Computed values

ThSF2 (Pmmn, no. 59)
functional: r²SCAN
calculated direct band gap: 3.04 eV

LiCaH3 (R-3c, no. 167)
functional: HSE06
calculated direct band gap: 3.59 eV

bismuth(III) phosphate (I4_1/amd, no. 141)
functional: HSE06
calculated direct band gap: 6.03 eV

ordered K2Mg0.5Cd0.5O2 (I222, no. 23)
functional: r²SCAN
calculated direct band gap: 2.57 eV

TlBe2F5 (P321, no. 150)
functional: HSE06
calculated direct band gap: 6.84 eV

K2BeO2 (P21/c)
functional: r²SCAN
calculated direct band gap: 3.85 eV

thorium oxide (Fm-3m, no. 225)
functional: HSE06
calculated direct band gap: 6.23 eV
measured: band gap 5.4 eV (fluorite (cubic), single crystal, spectroscopic ellipsometry)

Pb3Sb4O13 (R3m, no. 160)
functional: r²SCAN
calculated direct band gap: 1.84 eV

ZnBeTe2 (Pmn2_1, no. 31)
functional: HSE06
calculated direct band gap: 2.62 eV
calculated density: 5.37 g/cm^3

Li3LuBr6 (C2, no. 5)
functional: HSE06
calculated direct band gap: 5.77 eV

thorium(IV) tungstate (I4/m, no. 87)
functional: r²SCAN
calculated direct band gap: 4.62 eV

Na3YH2O2 (R-3m, no. 166)
functional: HSE06
calculated direct band gap: 5.36 eV

chalcopyrite lithium selenogallate
functional: HSE06+D3
calculated direct band gap: 3.37 eV
calculated density: 4.41 g/cm^3
E_compound − E_competing phases: -68 meV per atom
measured: band gap 3.4 eV (powder, optical band gap); LiGaSe2 (Pna21): density 4.24 g/cm³ (single crystal, calculated from X-ray cell)

TlAlS2 (C2/c, no. 15)
functional: HSE06
calculated direct band gap: 3.30 eV
calculated density: 4.38 g/cm^3
E_compound − E_competing phases: 18 meV per atom

BaMg2Al2N4 (Cm)
functional: HSE06
calculated direct band gap: 3.58 eV

K2NiF4-type Ca2SiO4 (I4/mmm)
functional: HSE06
calculated direct band gap: 6.94 eV

InTcO4(TeO3) (P-3, no. 147)
functional: HSE06+D3
calculated direct band gap: 3.40 eV
calculated density: 4.63 g/cm^3
E_compound − E_competing phases: 76 meV per atom

NbFeSb (F-43m)
functional: HSE06
calculated direct band gap: 2.13 eV

bismuth trioxide (I4/mmm, no. 139)
functional: HSE06
calculated direct band gap: 0.51 eV
measured: Bi2O3 (β, tetragonal, P-421c): band gap 2.58 eV

lithium gallium oxide (Fd-3m, no. 227)
functional: HSE06
calculated direct band gap: 5.92 eV
measured: LiGaO2 (orthorhombic, Pna21): band gap 5.6 eV

α-PbO2 (Pbcn)
functional: HSE06
calculated direct band gap: 0.28 eV

TlPaO3 (Pm-3m)
functional: HSE06
calculated direct band gap: 4.20 eV

Zn2TeSe (P-4m2)
functional: HSE06
calculated direct band gap: 1.97 eV
measured: ZnSe0.5Te0.5 (alloy, F-43m): band gap 2.12 eV

Cs2Mg(CO3)2 (R-3m, no. 166)
functional: HSE06+D3
calculated direct band gap: 6.01 eV
calculated density: 4.16 g/cm^3
E_compound − E_competing phases: 41 meV per atom

anhydrous lithium hydroxide (P4/nmm, no. 129)
functional: HSE06
calculated direct band gap: 6.13 eV

delafossite copper scandium oxide (R-3m, no. 166)
functional: HSE06
calculated direct band gap: 3.65 eV
measured: optical gap 3.88 eV (3-layer polytype, powder, UV-vis absorption spectra)

BaNiO2 (Cmcm, no. 63)
functional: r²SCAN
calculated direct band gap: 0.85 eV

smithsonite (ZnCO3) (R-3c)
functional: r²SCAN
calculated direct band gap: 5.34 eV

lithium metahafnate (C2/c, no. 15)
functional: HSE06
calculated direct band gap: 6.13 eV
calculated density: 6.65 g/cm^3
E_compound − E_competing phases: 5 meV per atom
measured: Li2HfO3 (Cc): density 6.54 g/cm³ (directly measured, not X-ray density)

alpha-Zn2V2O7 (C2/c)
functional: HSE06
calculated direct band gap: 4.14 eV

lithium lead triiodide (P3m1, no. 156)
functional: HSE06
calculated direct band gap: 2.75 eV

Rb2LiLuCl6 (I4/m)
functional: HSE06
calculated direct band gap: 6.81 eV